rSCAN gives ordered AlAs0.5P0.5 (P3m1, no. 156) a m_e* of 0.33 m_e. r2SCAN gives CsCl-type CsH (Pm-3m, no. 221) (under +0.75% shear between [110] and [001]) (remark: doubtful) a m_e* of 0.39 m_e. PBE predicts that Hf2SSe3 (C2) has a m_e* of 1.12 m_e. PBE gives GaAl2N3 (P3m1) (+0.75% biaxial strain in the (10-10) plane) a m_e* of 0.24 m_e. PBEsol predicts that ordered SnGe1.5Si0.5N4 (C2/m, no. 12) has a m_e* of 0.20 m_e. PBE+D4 gives MgZnAs2O7 (C2/m) (C2 order with 67% unlike pairs) a m_e* of 0.35 m_e. PBEsol+D3 predicts that zinc-blende ZnTe has a m_e* of 0.07 m_e. Measurements on ZnTe (F-43m) find an electron mass of 0.12 m_e (weighted average over directions). r2SCAN predicts that ordered Sr0.5Ba0.5TiO3 (Amm2, no. 38) has a m_e* of 0.72 m_e. PBE gives ScGaAlN3 (I4mm) (on the lattice of ScInAlN3) (remark: doubtful) a m_e* of 0.32 m_e. r2SCAN+rVV10 predicts that Ba2ZrPbO6 (Fm-3m) (+1.5% biaxial strain in the (111) plane) has a m_e* of 0.37 m_e. PBE predicts that ordered In0.5Ga0.5P (Cm, no. 8) (+1.5% [100] uniaxial strain, lateral dimensions fixed) has a m_e* of 0.06 m_e. Experiment gives In0.5Ga0.5P (alloy, F-43m) an electron mass of 0.092 m_e (film, optically detected cyclotron resonance). r2SCAN+rVV10 predicts that WMoO6 (Amm2) has a m_e* of 0.49 m_e. LDA predicts that Zn4SSeTe2 (P3m1) has a m_e* of 0.11 m_e. PBE predicts that TiRuO3 (R3c, no. 161) has a m_e* of 1.31 m_e. LDA predicts that RbKH4N2 (Pm) (-0.75% uniaxial strain along [100]) has a m_e* of 0.39 m_e. LDA gives TiSi5N8 (I-4) (at 9 GPa) (remark: doubtful) a m_e* of 2.52 m_e.